GGA-PBEsol run on ordered BiSbSe1.5Te1.5, neutral Bi on the Te site (3-fold site) in a sheet, periodic cell with 20 atoms finished: net spin moment of the cell = 0.991 μB, largest spin moment on one atom = 0.163 μB
HSE run on barium gold aluminum germanide (BaAuAl2Ge) (I4mm), (100)-oriented surface, 6.6 Å slab finished: density of states within about 0.2 eV of the Fermi level = 0.381 states/eV per atom
HSE run on K2ScSbTe4 (P2/m) (remark: doubtful) finished: hole mass (harmonic mean over directions) = 0.629 m_e
GGA-PBEsol run on Co2Al5 (P63/mmc) finished: formation energy = -0.46 eV per atom [measured: formation enthalpy -294 kJ/mol (ε)]
PET-OMat-S (machine-learned potential) run on Hf2Co2Zn intermetallic (Immm) finished: shear modulus (Hill average) = 42.34 GPa, Young's modulus (Hill average) = 115.9 GPa, Poisson's ratio (Hill average) = 0.369, longitudinal speed of sound in a polycrystal = 4.202 km/s, transverse speed of sound in a polycrystal = 1.915 km/s, elastic Debye temperature = 257.5 K
PBEsol+DMFT run on Nb2Co7 intermetallic (C2/m), (001)-oriented surface, 11.7 Å slab finished: largest lasting moment of a d shell in the paramagnet = 0.750 μB, largest instantaneous moment of a d shell = 1.777 μB, mass enhancement of the quasiparticles = 1.820
HSE run on In3Ga3P4As2 (P1), Ge substituting for As (site 1 of 2), 1 in 6 finished: calculated widest gap near the Fermi level = 0.485 eV, calculated gap between filled and empty levels = 0.000 eV
r²SCAN run on yttrium scandium copper oxide (YScCu2O4) (C2/m) finished: lattice constant a = 5.860 Å, lattice constant b = 3.383 Å, lattice constant c = 11.39 Å, density = 4.779 g/cm³, mean distance to the nearest neighbour = 1.917 Å, mean distance from Y to its 6 nearest neighbours = 2.242 Å
MACE-MPA-0 (machine-learned potential) run on V4In2CN(10-10) (P-3m1), 7.8 Å slab finished: surface energy = 1.91 J/m²
GGA-PBEsol run on Mg4Pt2PdAu intermetallic (R-3m), (10-10)-oriented surface, 5.2 Å slab finished: work function = 4.04 eV
SevenNet-l3i5 (machine-learned potential) run on Cu3Au-type TiPt3, La dopant on a Ti site, substitution level 1/8 finished: substitution energy = 0.42 eV
rVV10 run on GaS (R-3m), Ru substituting for S, 1 in 14 (remark: doubtful: the cell isn't fully relaxed) finished: substitution energy = 4.36 eV
r²SCAN run on rubidium nickel oxide (Rb4NiO4) (C2/m) finished: density of states within about 0.4 eV of the Fermi level = 0.431 states/eV per atom, spin polarisation near the Fermi level = -75.37 %, largest spin moment on one atom = 0.964 μB
GGA-PBEsol run on manganese iron cobalt boride (MnFe6CoB4) (Cmm2) finished: density of states within about 0.4 eV of the Fermi level = 0.944 states/eV per atom, spin polarisation near the Fermi level = 3.53 %, largest spin moment on one atom = 1.838 μB
HSE run on yttrium ruthenium oxide (YRuO3) (Pnma), (100)-oriented surface, 8.7 Å slab finished: calculated band gap = 1.53 eV [measured: bulk YRuO3 (Pnma): band gap 0.07 eV (temperature dependence of resistivity)]
r²SCAN run on Y4PdZn2Al, (10-10) film, about 7 Å thick ({211} on the underlying cubic axes), with Sn for the outermost Al finished: density of states within about 0.2 eV of the Fermi level = 0.737 states/eV per atom